Computed values

Crystal  Space group  System  Method  Remark  Result  lab value
tungsten aluminum nitride (WAl3N2)  Imm2  -  PBE  -  DOS within ~0.2 eV of EF 0.457 states/eV per atom  -
r-boron nitride  -  -  LDA  -  formation enthalpy -1.8 eV atom⁻¹  formation enthalpy -247.6 kJ/mol (r-BN (rhombohedral), 298 K, derived from measured w-BN to r-BN transformation enthalpy, transformation enthalpy calorimetry)
MoReC2Se2  P2/m  fixed MoCrC2Se2 cell  LDA  -  mean distance to the closest neighbouring atom 2.115 Å; mean distance between the rhenium site and the 2 closest atoms 1.929 Å  -
body-centered tetragonal zinc monoxide  -  -  SevenNet-l3i5 (machine-learned potential)  -  mean atomic volume 13 Å³ per atom  ZnO (P63mc): volume 11.90 Å³/atom (298 K, diffraction)
Ga2Al2P3As  Amm2  [010] axis strained uniaxially by -1.2%  PBEsol+D3  -  E_strained − E_unstrained 1.191 meV atom⁻¹; uniaxial stress (tension positive) -1.502 GPa  -
Ruddlesden-Popper Sr2ZrO4  -  -  LDA  -  mean atomic volume 15 Å³ per atom  -
SbAlP2  R3m  -  PBE  -  formation enthalpy -0.1 eV atom⁻¹  -
RbCSeF3  P21/c  -  PBEsol  -  density 2.962 g/cm3; mean distance to the closest neighbouring atom 1.728 Å; lattice parameter a 5.850 Å; c 9.690 Å; β angle of the conventional unit cell 104.2 °; average Se-site bond length (first coordination sphere) 1.909 Å  -
calcium strontium titanium oxide (Ca2SrTi3O9)  Amm2  [100] axis strained uniaxially by -1.5%  PBEsol  -  distance from calcium to the furthest atom in its first coordination sphere 2.829 Å; average transverse strain 0.587 %  -
gold manganese phosphide (AuMnP)  P-62m  -  PBEsol  -  mean atomic volume 15 Å³ per atom  -
cobalt iridium silicide (Co3IrSi8)  Cmmm  -  SevenNet-l3i5 (machine-learned potential)  -  formation enthalpy -0.5 eV atom⁻¹  -
titanium molybdenum nitride (TiMo2N3)  P-6m2  -  PET-OMat-S (machine-learned potential)  -  polycrystalline shear modulus in the Voigt-Reuss-Hill approximation 185.0 GPa; polycrystalline Young's modulus (Hill) 462.8 GPa; energy per atom referenced to the P-3m1 atomic arrangement 2.803 meV atom⁻¹  -
InP3O9 (indium metaphosphate)  Cc  biaxially strained by +1.6% in the (001) plane  SevenNet-0 (machine-learned potential)  -  mean atomic volume 14 Å³ per atom  unstrained InP3O9 (Cc): volume 13.12 Å³/atom (diffraction)
CSiO4  F-43m  -  MACE-MPA-0+D3(BJ) (machine-learned potential)  without LO-TO splitting  top zone-centre optical mode 1309 cm-1  -
AlB5N6  R3  P = 4 GPa  PBEsol  -  average electron effective mass 0.45 m_0  -
ZnGeO2  P4mm  -  rev-vdW-DF2  -  mean atomic volume 14 Å³ per atom  -